Calculated properties

Ba2MgIn3 (space group Cm), +1.5% biaxial strain in the (001) plane; HSE; calculated bandgap 0.00 eV
face-centered cubic iridium, +0.8% axial strain in the [110] direction; HISS; calculated bandgap 0.00 eV [observed: unstrained Ir (Fm-3m): band gap 0 eV (a metal, no gap)]
ZrGe2O6 (space group P-31m); HISS+SOC; calculated bandgap 6.27 eV
ordered Ge0.75Si0.25 (space group P3m1), biaxially strained by +1% in the (0001) plane; evGW0@r2SCAN; calculated bandgap 0.67 eV
Mg2Cd4Se5Te (space group Cm); GGA-PBEsol; calculated bandgap 0.93 eV
ordered Mg0.4Cd0.2Zn0.4S (space group I-4m2), biaxially strained by -1.5% in the (001) plane; HSE; calculated bandgap 3.39 eV
CsNdS2 (space group R-3m); r2SCAN+SOC; calculated bandgap 1.31 eV
PtSnTiSe6 (space group P312); r²SCAN; calculated bandgap 0.39 eV
CdAgNaSiS2Se2 (space group P1); AM05; calculated bandgap 1.16 eV
ordered Sc0.5Ga0.5N (space group Pmn2_1), in the unit cell of ScInN2; HSE; calculated bandgap 2.94 eV
TiZnAg2S3Te (space group Cm); MN15; calculated bandgap 2.95 eV
TaLuP2 (space group P6_3/mmc); HISS; calculated bandgap 0.00 eV
Al2YB2N5 (space group Imm2); HSE; calculated bandgap 2.06 eV
GaIn2Te3 (space group P-3m1), biaxially strained by +2% in the (0001) plane; HSE; calculated bandgap 0.00 eV
Au2CuSn (space group P4/mmm); HSE; calculated bandgap 0.00 eV
Sr2Ca4TeSe5 (space group C2); GW (G₀W₀@PBE); calculated bandgap 3.31 eV